DFT results

crystal	space group	system	functional	calculated E_gap [eV]	expt.
hexagonal Nb1 S4 Se4 W3	P-6m2	-2% isotropic strain within the (0001) plane	r2SCAN+D3(BJ)	0.0	-
tetragonal Ru4 Ti3	I4/mmm	-	PBEsol+SOC	0.0	-
rhombohedral Al8 As5 P1 Sb2	R3m	-0.5% isotropic strain within the (11-20) plane	SCAN+rVV10	0.6	-
MgHg4Se2Te3	R3m	on the lattice of MgCd4Se2Te3	HSE	0.0	-
NiCo2CuSn4	C2/m	-	AM05	0.0	-
monoclinic Rb1 Se2 Ti1	C2/c	-	GGA-PBEsol	0.3	-
monoclinic O4 Si1 Ti1	P21	-	WC	3.5	-
C4H6I2N2Zn	Cmcm	at 1 GPa	rVV10	3.5	-
orthorhombic Ag2 Ge1 S3	Cmc21	-2.4% axial strain in the [010] direction	SOGGA	0.5	unstrained Ag2 Ge1 S3 (Cmc21): band gap = 1.98 eV (optical absorption edge)
monoclinic Fe2 Ge1 Mn1 Si1	P2/m	-	HSEsol	0.0	-
monoclinic N6 Zn1	C2	-3% isotropic strain within the (001) plane	DD-r2SCANH	6.6	-
orthorhombic F5 I1	Cmc21	under 3 GPa pressure	CAM-B3LYP	9.3	-
trigonal Hf2 Nb1 Se6 Ta1 Te2	P3m1	-	HSE	0.0	-
tetragonal C1 O2	P42/mnm	under 2 GPa pressure	rev-vdW-DF2	6.4	-
rhombohedral Ga5 Pt2	R-3m	-	GGA-PBEsol	0.0	-
rhombohedral Cd1 Te2 Zn1	R3m	-3% isotropic strain within the (0001) plane	GW (G0W0 from PBE)	1.6	-
rhombohedral Ni1 Pt2 Si3	R3m	-1% isotropic strain within the (11-20) plane	r²SCAN	0.0	-
MgHfN2	P3m1	-1% biaxial strain in the (11-20) plane	HSE	3.5	-
trigonal As1 Bi1 Pb1 Rb2 Sn1	P3m1	P3m1-ordered, unlike-pair fraction 50%	HSE	0.3	-
monoclinic Nb1 Ta1 Te8 V1 W1	Cm	ε_biax = +4.5% in the (100) plane, all other strains zero	DFT-LDA	0.0	-
rhombohedral Al3 Au1 Zr2	R-3m	-	HSE	0.0	-
orthorhombic Al1 Cu1 Pt2	Pmmm	-	HSE	0.0	-
trigonal Ga2 N1 Sb1	P3m1	-	mTASK	0.0	-
La2Sb4O8BrCl	I4/mmm	-	M06-SX	1.6	-